Calculated properties

r2SCAN shifted to the HSE06 gap predicts that Rb2KF6 (Pm) has a zero-frequency electronic refractive index of 1.53, an optical permittivity ε_opt of 2.35, a refractive index n (λ = 589 nm) of 1.59, an optical birefringence (λ → ∞) of 0.508, a birefringence Δn at 589 nm of 0.630 and a direct absorption edge (α = 1 μm⁻¹) of 3.98 eV.
r2SCAN shifted to the HSE06 gap predicts that Ba6PoO8 (Fm-3m) has a zero-frequency electronic refractive index of 2.01, an optical permittivity ε_opt of 4.05, a refractive index n (λ = 589 nm) of 2.09, a V_d of 17, a direct absorption edge (α = 1 μm⁻¹) of 3.84 eV and a computed onset–gap separation (E_onset − E_gap) of 0.61 eV.
r2SCAN shifted to the HSE06 gap predicts that AgPdRhO4 (Imma) has a zero-frequency electronic refractive index of 3.38, an optical permittivity ε_opt of 11.4, a refractive index n (λ = 589 nm) of 4.13, an optical birefringence (λ → ∞) of 0.157, a birefringence Δn at 589 nm of 1.173 and a direct absorption edge (α = 1 μm⁻¹) of 1.26 eV.
r2SCAN+rVV10 shifted to the HSE06 gap predicts that CsTlRhCl6 (P312) has a zero-frequency electronic refractive index of 2.06, an optical permittivity ε_opt of 4.26, an optical birefringence (λ → ∞) of 0.200, a birefringence Δn at 589 nm of 1.748, a direct absorption edge (α = 1 μm⁻¹) of 0.92 eV and a computed onset–gap separation (E_onset − E_gap) of 0.08 eV.
r2SCAN shifted to the HSE06 gap gives montebrasite (LiAl(PO4)(OH)) a zero-frequency electronic refractive index of 1.61, an optical permittivity ε_opt of 2.58, a refractive index n (λ = 589 nm) of 1.62, an optical birefringence (λ → ∞) of 0.025, a birefringence Δn at 589 nm of 0.025 and a V_d of 96. When it is measured, the refractive index is 1.636 (montebrasite, at 589 nm, greatest principal value).
r2SCAN shifted to the HSE06 gap predicts that BaSn2O3 (C2/c) has a zero-frequency electronic refractive index of 2.30, an optical permittivity ε_opt of 5.31, a refractive index n (λ = 589 nm) of 2.66, an optical birefringence (λ → ∞) of 0.146, a birefringence Δn at 589 nm of 0.271 and a direct absorption edge (α = 1 μm⁻¹) of 2.19 eV.
r2SCAN+U shifted to the HSE06 gap predicts that Ni2Fe3Cr(PO4)6 (R3) has a zero-frequency electronic refractive index of 2.36, an optical permittivity ε_opt of 5.57, a refractive index n (λ = 589 nm) of 1.45, an optical birefringence (λ → ∞) of 0.241, a birefringence Δn at 589 nm of 0.302 and a direct absorption edge (α = 1 μm⁻¹) of 1.09 eV.
r2SCAN shifted to the HSE06 gap predicts that K2CaThF8 (I-4m2) has a zero-frequency electronic refractive index of 1.47, an optical permittivity ε_opt of 2.16, a refractive index n (λ = 589 nm) of 1.48, an optical birefringence (λ → ∞) of 0.000, a birefringence Δn at 589 nm of 0.000 and a V_d of 96.
r2SCAN shifted to the HSE06 gap + SOC gives NaBiS2 (R-3m) a zero-frequency electronic refractive index of 3.02, an optical permittivity ε_opt of 9.15, a refractive index n (λ = 589 nm) of 3.79, an optical birefringence (λ → ∞) of 0.287, a birefringence Δn at 589 nm of 0.736 and a direct absorption edge (α = 1 μm⁻¹) of 1.71 eV.
r2SCAN shifted to the HSE06 gap gives Sr4Al6O12Se (I-43m) a zero-frequency electronic refractive index of 1.66, an optical permittivity ε_opt of 2.76, a refractive index n (λ = 589 nm) of 1.69, a V_d of 30, a direct absorption edge (α = 1 μm⁻¹) of 4.15 eV and a computed onset–gap separation (E_onset − E_gap) of 0.03 eV.
r2SCAN+rVV10 shifted to the HSE06 gap gives β-Cu2HgI4 a zero-frequency electronic refractive index of 2.43, an optical permittivity ε_opt of 5.89, a refractive index n (λ = 589 nm) of 2.75, an optical birefringence (λ → ∞) of 0.008, a birefringence Δn at 589 nm of 0.002 and a direct absorption edge (α = 1 μm⁻¹) of 1.79 eV. Experimentally, Cu2HgI4 (I-42m) has a refractive index of 2.168 (film, at 1064 nm).
r2SCAN+U shifted to the HSE06 gap gives Ba2CrNbO6 (P63/mmc) a zero-frequency electronic refractive index of 2.20, an optical permittivity ε_opt of 4.83, a refractive index n (λ = 589 nm) of 2.28, an optical birefringence (λ → ∞) of 0.029, a birefringence Δn at 589 nm of 0.042 and a V_d of 19.
r2SCAN+rVV10 shifted to the HSE06 gap gives C8H16N2S4 (P21/c) a zero-frequency electronic refractive index of 1.84, an optical permittivity ε_opt of 3.40, a refractive index n (λ = 589 nm) of 1.90, an optical birefringence (λ → ∞) of 0.198, a birefringence Δn at 589 nm of 0.225 and a V_d of 23.
r2SCAN shifted to the HSE06 gap predicts that Tb2Ti2O7 (Fd-3m) (remark: 4f levels left out) has a zero-frequency electronic refractive index of 2.19, an optical permittivity ε_opt of 4.80, a refractive index n (λ = 589 nm) of 2.26, a V_d of 24, a direct absorption edge (α = 1 μm⁻¹) of 4.51 eV and a computed onset–gap separation (E_onset − E_gap) of 0.02 eV.
r2SCAN shifted to the HSE06 gap gives pyrargyrite (Ag3SbS3) (R3c) a zero-frequency electronic refractive index of 2.76, an optical permittivity ε_opt of 7.61, a refractive index n (λ = 589 nm) of 3.09, an optical birefringence (λ → ∞) of 0.134, a birefringence Δn at 589 nm of 0.210 and a direct absorption edge (α = 1 μm⁻¹) of 2.50 eV. As measured, it has a refractive index of 3.1 (pyrargyrite, at 589 nm) and a size of the birefringence of 0.203 (pyrargyrite, at 589 nm).
r2SCAN+rVV10 shifted to the HSE06 gap gives K3ReS4 (Cmc21) a zero-frequency electronic refractive index of 2.27, an optical permittivity ε_opt of 5.15, a refractive index n (λ = 589 nm) of 1.47, an optical birefringence (λ → ∞) of 0.034, a birefringence Δn at 589 nm of 0.115 and a direct absorption edge (α = 1 μm⁻¹) of 1.86 eV.
r2SCAN+U+rVV10 shifted to the HSE06 gap predicts that Cs2CdVBr6 (Fm-3m) has a zero-frequency electronic refractive index of 1.89, an optical permittivity ε_opt of 3.58, a refractive index n (λ = 589 nm) of 1.94, a direct absorption edge (α = 1 μm⁻¹) of 3.92 eV, a computed onset–gap separation (E_onset − E_gap) of 1.53 eV and a direct absorption edge (α = 10 μm⁻¹) of 4.38 eV.
r2SCAN shifted to the HSE06 gap gives Rb3K2AtO6 (C2/m) a zero-frequency electronic refractive index of 1.77, an optical permittivity ε_opt of 3.12, a refractive index n (λ = 589 nm) of 1.82, an optical birefringence (λ → ∞) of 0.017, a birefringence Δn at 589 nm of 0.022 and a direct absorption edge (α = 1 μm⁻¹) of 3.10 eV.
r2SCAN shifted to the HSE06 gap gives Pm6CrSi2S14 (P1) a zero-frequency electronic refractive index of 2.50, an optical permittivity ε_opt of 6.23, a refractive index n (λ = 589 nm) of 2.66, an optical birefringence (λ → ∞) of 0.050, a birefringence Δn at 589 nm of 0.109 and a direct absorption edge (α = 1 μm⁻¹) of 1.63 eV.
r2SCAN shifted to the HSE06 gap gives KLi2PbF8 (P-1) a zero-frequency electronic refractive index of 1.47, an optical permittivity ε_opt of 2.17, a refractive index n (λ = 589 nm) of 1.49, an optical birefringence (λ → ∞) of 0.130, a birefringence Δn at 589 nm of 0.150 and a V_d of 36.
r2SCAN+U shifted to the HSE06 gap gives RbMnPaO5 (Cc) a zero-frequency electronic refractive index of 2.05, an optical permittivity ε_opt of 4.19, a refractive index n (λ = 589 nm) of 2.23, an optical birefringence (λ → ∞) of 0.133, a birefringence Δn at 589 nm of 0.233 and a direct absorption edge (α = 1 μm⁻¹) of 2.32 eV.
r2SCAN+rVV10 shifted to the HSE06 gap predicts that Ba4OBr6 (P63mc) has a zero-frequency electronic refractive index of 1.83, an optical permittivity ε_opt of 3.36, a refractive index n (λ = 589 nm) of 1.87, an optical birefringence (λ → ∞) of 0.005, a birefringence Δn at 589 nm of 0.005 and a V_d of 36.
r2SCAN shifted to the HSE06 gap predicts that K2Co2PdSe4 (Fmmm) has a zero-frequency electronic refractive index of 2.73, an optical permittivity ε_opt of 7.44, a refractive index n (λ = 589 nm) of 3.50, an optical birefringence (λ → ∞) of 0.234, a birefringence Δn at 589 nm of 1.258 and a direct absorption edge (α = 1 μm⁻¹) of 1.79 eV.
r2SCAN+rVV10 shifted to the HSE06 gap gives Ba2Ge2Te5 (Pna21) a zero-frequency electronic refractive index of 3.04, an optical permittivity ε_opt of 9.25, a refractive index n (λ = 589 nm) of 3.67, an optical birefringence (λ → ∞) of 0.059, a birefringence Δn at 589 nm of 0.423 and a direct absorption edge (α = 1 μm⁻¹) of 1.58 eV.